DFT results

Within DFT (PBE), a free-standing 2D crystal of carbon (in-plane εxx = εyy = +1.2%) (remark: doubtful) is found to have a work function of 4.34 eV.

monoclinic VNbN2 (Cm) was studied in rev-vdW-DF2, where its computed band gap equals 0.00 eV.

tetragonal SnTi2Sr3O9 (P4/mmm) was studied in PBE0, where its computed band gap equals 4.09 eV.

monoclinic Mn4La8O17 (C2) was studied in DFT (r2SCAN), where its net magnetic moment equals 0.62 μB/atom.

Within DFT (PBE), Hg4S2SeTe (P3m1) (P3m1 order with 30% unlike pairs) is found to have an energy relative to the P3m1 order with 20% unlike pairs of -0.156 meV/atom.

As measured, Cd (P63/mmc) has a volume of 21.59 Å³/atom (diffraction). face-centered cubic cadmium was studied in PET-OMat-S (machine-learned potential), where its volume equals 22.7 Å³/atom.

A free-standing 2D crystal of SnSb2Te4 (in-plane εxx = εyy = -1%) was studied in PBE+SOC, where its electron affinity equals 4.21 eV.

Within DFT (PBE), trigonal Ga2InPAs2 (P3m1) is found to have a shear modulus (Hill average) of 35.43 GPa, a Young's modulus (Hill average) of 88.52 GPa, an elastic constant C11 of 109.2 GPa, an elastic constant C12 of 34.31 GPa, an elastic constant C13 of 29.33 GPa and an elastic constant C33 of 125.4 GPa.

Within DFT (r2SCAN), YHF (F-43m) is found to have a density of states within about 0.2 eV of the Fermi level of 0.388 states/eV per atom and a mean Fermi velocity of 4.596 10⁵ m/s.

Within DFT (PBEsol), orthorhombic Fe7Cr5Y (Imm2) is found to have a lattice constant a of 4.655 Å, a lattice constant b of 8.107 Å, a lattice constant c of 8.172 Å, a density of 7.967 g/cm³, a mean distance to the nearest neighbour of 2.328 Å and a shortest distance from Cr to its first shell of neighbours of 2.157 Å.

Within PET-MAD-S 1.6 (machine-learned potential), orthorhombic AlGa4As4Sb (Imm2) (ε_[001] = -1.2%, uniaxial) is found to have an energy relative to the unstrained cell of 0.768 meV/atom and a uniaxial stress, positive in tension of -0.835 GPa.

Within DFT (r2SCAN), monoclinic SnSi3O8 (C2) (remark: doubtful: it includes the strain energy of another functional's geometry) is found to have a formation energy of -2.65 eV/atom.